First-principles data

- cubic Y₂O₃ [Ia-3], -1.5% biaxial strain in the (001) plane, other dimensions held: DFT-PBE mean NN distance 2.236 Å, shortest O–neighbor distance in the first coordination shell 2.231 Å, largest O–ligand distance in the first coordination shell 2.333 Å
- Zn3GeO4 [R3m], +1% biaxial strain in the (0001) plane: rev-vdW-DF2 (remark: doubtful: the gap is so narrow that the bands may be crossed or inverted) theoretical band gap 0.12 eV
- TaCo2Sn [Fm-3m]: MACE-MPA-0 (machine-learned potential) wavenumber of the lowest-lying optical phonon at the Brillouin zone centre (negative if imaginary) 117.5 cm⁻¹
- LiAg2Pb [Fm-3m], on the lattice of LiAg2Sn: DFT-PBE mean density of states in a window of roughly ±0.2 eV centred on E_F 0.239 states/eV per atom, average Fermi velocity 10.70 10⁵ m/s
- cubic perovskite PbSnO3 [Pm-3m]: optB88-vdW volume per atom 13.8 Å^3/atom; vs experiment: PbSnO3 (Fd-3m): volume 15.39 Å³/atom (diffraction)
- ZrRuN₂ [R-3m], +3.6% shear strain between [0001] and [1-100]: WC E_strained − E_unstrained 9.006 meV per atom, τ 7.721 GPa
- Hf₃Si₃N₈ [Pm]: DFT-PBE theoretical band gap 2.21 eV
- BaSrZr₂O₆ [Amm2], +1% uniaxial strain along [001], other dimensions held: DFT-PBEsol CBM effective mass 0.54 m0
- InAlO₃ [Pm-3m]: revTPSS (remark: doubtful) mean density of states in a window of roughly ±0.2 eV centred on E_F 0.225 states/eV per atom
- rock-salt TiN [Fm-3m], +0.75% biaxial strain in the (110) plane: MEAM (force field) volume per atom 9.6 Å^3/atom; vs experiment: unstrained TiN (Fm-3m): volume 9.51 Å³/atom (diffraction)
- In₂SiF₆ [Fm-3m]: DFT-PBEsol Poisson's ratio (Voigt–Reuss–Hill average) 0.420, polycrystalline P-wave velocity 2.639 km s⁻¹, polycrystalline transverse sound velocity 0.982 km s⁻¹, Debye temperature derived from elastic moduli 130.5 K
- MgCd₂Zn₂O₅ [C2/m], -1.5% uniaxial strain along [100]: DFT-PBE a-axis length 9.851 Å, b 4.571 Å, c 7.108 Å, ρ_calc 6.633 g cm⁻³, mean NN distance 2.134 Å, shortest Zn–neighbor distance in the first coordination shell 2.110 Å
- Ga₂BSbAs₂ [P3m1]: PET-OMAD-S (machine-learned potential) formation energy -0.05 eV atom⁻¹
- GeSi₃O₈ [Cmmm], +2.4% biaxial strain in the (001) plane: SevenNet-0 (machine-learned potential) volume per atom 8.7 Å^3/atom
- ScLuTa₂O₈ [P2], +1.5% uniaxial strain along [001]: DFT-PBE directionally averaged hole effective mass (harmonic mean) 2.422 m0, E_strained − E_unstrained 1.626 meV per atom, applied uniaxial stress (σ > 0 for tension) 3.011 GPa
- Li₂TaVO₆ [R-3]: DFT-PBEsol CBM effective mass 0.60 m0
- Hf₃ZrO₈ [Amm2], +2% uniaxial strain along [001]: DFT-PBEsol largest Zr–ligand distance in the first coordination shell 2.067 Å, mean transverse strain ε_trans -0.208 %
- HfSiC₂ [Pm]: DFT-PBE theoretical band gap 0.36 eV
- Ga4SeS3, sheet, +1.6% uniaxial strain in its plane, at right angles to a shortest lattice vector: r2SCAN+D3(BJ) CBM effective mass 0.21 m0
- Ti₂Sn₂S₇Se, freestanding sheet: DFT-PBEsol mean density of states in a window of roughly ±0.2 eV centred on E_F 0.160 states/eV per atom
- MoS2, sheet, +1.2% biaxial strain in its plane: HSE06@PBE theoretical smallest direct gap 2.021 eV
- hexagonal LaCl₃ [P6₃/m], +3.6% biaxial strain in the (0001) plane: DFT-PBE wavenumber of the lowest-lying optical phonon at the Brillouin zone centre (negative if imaginary) 75.01 cm⁻¹, average high-frequency dielectric constant 3.609, static refractive index n(0) averaged over directions 1.900, optical anisotropy Δn (n_e − n_o) 0.114; vs experiment: unstrained LaCl3 (P63/m): refractive index 1.9 (at 335 nm, at emission peak wavelength); unstrained LaCl3 (hexagonal, P63/m): electronic permittivity 3.71 (single crystal, in the basal plane, IR reststrahlen reflection fit)
- ScRh6C2S2 [Pm], +1% biaxial strain in the (100) plane: PET-OMat-S (machine-learned potential) volume per atom 13.9 Å^3/atom
- Pt₂Al₃ [P-3m1], at 16 GPa: DFT-PBE ΔV/V -8.221 %